r2SCAN+SOC predicts that Ca1 In3 (P6₃/mmc) has a density of states within about 0.4 eV of the Fermi energy of 0.481 states/eV per atom. SCAN+rVV10 predicts that the Feᵢ⁰ defect in Fe9 O10 (P-1) (38-atom cell, Fe-rich) (remark: not the ground state; doubtful: it includes the strain energy of another functional's geometry) has a ΔEf of 1.03 eV. optB88-vdW gives Ti substituting for Cr (site 1 of 3) in W5Cr3N8 (P3m1) (16.7% Ti) a density of states within about 0.4 eV of the Fermi energy of 0.517 states/eV per atom, a spin polarization ratio near the Fermi energy of 17.88 %, a cell spin magnetic moment of 9.374 Bohr magnetons and a maximum spin magnetic moment on a single atom of 1.848 Bohr magnetons. DFT-PBEsol predicts that a (010) slab of Pt3 Ti2 (Cmcm) (4.7 Å film) has a density of states within about 0.2 eV of the Fermi energy of 0.933 states/eV per atom. DFT-PBEsol predicts that a (101) slab of Br4 Cl2 Se1 Tl2 (I4/m) (11.6 Å film) has an ionization energy of 6.61 eV. r2SCAN-L predicts that Ge8 S3 Se5 (Cm) (remark: doubtful: it includes the strain energy of another functional's geometry) has a GeS–GeSe mixing energy (P3m1 endmembers as reference) of 4.673 meV atom⁻¹. PET-OMat-S (machine-learned potential) predicts that a (110) slab of Mo1 Ti4 (I4/m) (10.1 Å film) has a specific surface energy of 1.57 J/m2. DFT-PBEsol predicts that Sc1 Te1 (P4/nmm) has an E_form of -1.19 eV atom⁻¹. DFT-r2SCAN gives Al5 Mo1 (P6₃22) a lattice parameter a of 4.874 Å and a unit cell dimension c of 8.826 Å. Experiment gives it a = 4.912, c = 8.86 Å (diffraction). r2SCAN+SOC predicts that Heusler ScPd₂Al (remark: doubtful: it includes the strain energy of another functional's geometry) has an E_form of -0.98 eV atom⁻¹. DFT-r2SCAN predicts that the V_Ca⁰ defect in Ca3 Sn1 (P6₃/m) (24-atom cell) has an average displacement of first-nearest-neighbor atoms away from the defect site of -0.092 Å and a maximum atomic displacement in the host lattice of 0.444 Å. DFT-PBEsol gives the (110) surface of NiVO4 (C2/c) (4.5 Å film) a calculated energy band gap of 0.00 eV.